{"formula": "IrSiGe", "sg": "Pmn21, orthorhombic", "xc": "GGA-PBEsol", "bulk modulus B [GPa]": 166}
{"formula": "LiCu3", "sg": "Pmm2, orthorhombic", "xc": "GGA-PBEsol", "bulk modulus B [GPa]": 111}
{"formula": "Cu2N2C2SO", "sg": "Pm", "xc": "rVV10", "bulk modulus B [GPa]": 16}
{"formula": "LuInS2", "sg": "R3m", "xc": "GGA-PBEsol", "bulk modulus B [GPa]": 48}
{"formula": "Mg4Au4AlGa3", "sg": "P-43m", "xc": "HSE", "bulk modulus B [GPa]": 76}
{"formula": "Cd2Hg4TeS3Se2", "sg": "P1, triclinic", "xc": "Stillinger-Weber (force field)", "bulk modulus B [GPa]": 57}
{"formula": "Pt4AgTi5", "sg": "Pmmm, orthorhombic", "xc": "GGA-PBEsol", "bulk modulus B [GPa]": 195}
{"formula": "MgHg2ZnTe4", "sg": "I-42m", "xc": "PET-OMat-S (machine-learned potential)", "bulk modulus B [GPa]": 36}
{"formula": "NbSn2S6", "sg": "R-3, rhombohedral", "xc": "rVV10", "bulk modulus B [GPa]": 37}
{"formula": "ScZrRuIr", "sg": "F-43m, cubic", "xc": "GGA-PBEsol", "bulk modulus B [GPa]": 191}
{"formula": "Pt3PdSi2", "sg": "Cm, monoclinic", "xc": "PET-OMat-S (machine-learned potential)", "remark": "doubtful: the cell is unstable against strain in DFT", "bulk modulus B [GPa]": 185}
{"formula": "BaPtPb3", "sg": "I4mm, tetragonal", "xc": "MACE-MPA-0 (machine-learned potential)", "bulk modulus B [GPa]": 40}
{"formula": "K2CaH3F", "sg": "Immm, orthorhombic", "xc": "PBEsol+D4", "bulk modulus B [GPa]": 26}
{"formula": "SrSe", "sg": "P63/mmc, hexagonal", "xc": "r²SCAN", "bulk modulus B [GPa]": 44, "measured": "SrSe (Fm-3m): bulk modulus 45 GPa (powder, high-pressure X-ray diffraction)"}
{"formula": "Ta2ZnAl", "sg": "Amm2, orthorhombic", "xc": "GGA-PBEsol", "bulk modulus B [GPa]": 171}
{"formula": "Mo2AsP", "sg": "Pmc21", "xc": "PET-OMAD-S (machine-learned potential)", "bulk modulus B [GPa]": 188}
{"formula": "LuCuCd", "sg": "P63/mmc", "xc": "PET-MAD-S 1.6 (machine-learned potential)", "bulk modulus B [GPa]": 75}
{"formula": "TaNiIr2", "sg": "I-4m2, tetragonal", "xc": "GGA-PBEsol", "bulk modulus B [GPa]": 308}
{"formula": "Ti4Al3Ag", "sg": "I4/mmm, tetragonal", "xc": "PET-OMAD-S (machine-learned potential)", "bulk modulus B [GPa]": 110}
{"formula": "In5AlSb3As3", "sg": "P3m1, trigonal", "xc": "GGA-PBEsol", "bulk modulus B [GPa]": 49}
{"formula": "Cd3Zn3S4Te2", "sg": "P3m1, trigonal", "xc": "PET-OMat-S (machine-learned potential)", "bulk modulus B [GPa]": 50}
{"formula": "Ca2AuO2Br", "sg": "R-3m", "xc": "GGA-PBEsol", "bulk modulus B [GPa]": 63}
{"formula": "GaAl4P4Sb", "sg": "R3m, rhombohedral", "xc": "GGA-PBEsol", "bulk modulus B [GPa]": 76}
{"formula": "MgTiNiCu", "sg": "F-43m, cubic", "xc": "GGA-PBEsol", "bulk modulus B [GPa]": 127}